Experimentally, CsBr (Pm-3m) has a melting point of 636 °C (simple cubic). When CsCl-type CsBr is calculated with DFT-r2SCAN, the Tm is 731.1 K.
In the lab, NaI (Fm-3m) at ambient pressure shows a melting point of 935 K. When NaI (Fm-3m) (at 3 GPa) is calculated with DFT-r2SCAN, the Tm is 1426 K.
In experiments on MgF2 (P42/mnm) at ambient pressure, the melting point is 1266 °C. We ran DFT-r2SCAN on rutile MgF2 (No. 136) (pressurized to 7.5 GPa) and found that its Tm is 1851 K.
Experiment gives CaS (cubic, Fm-3m) at ambient pressure a melting point of 2525 °C, or 2798 K. When rock-salt CaS (Fm-3m) (at 1 GPa) is calculated with DFT-r2SCAN, the Tm is 2969 K.
In experiments on CsCl (Fm-3m), the melting point is 646 °C (β, NaCl type). When rock salt CsCl is calculated with DFT-r2SCAN, the Tm is 820.1 K.
In the lab, LiF (Fm-3m) shows a melting point of 848 °C (rock-salt). When LiF is calculated with DFT-r2SCAN, the Tm is 1201 K.
Measurements on RbBr (Fm-3m) find a melting point of 965 K. When rock-salt RbBr (Fm-3m) is calculated with DFT-r2SCAN, the Tm is 865.4 K.
Experiment gives NaCl (Fm-3m) a melting point of 1074 K (CRC Handbook value). We ran DFT-r2SCAN on NaCl and found that its Tm is 1041 K.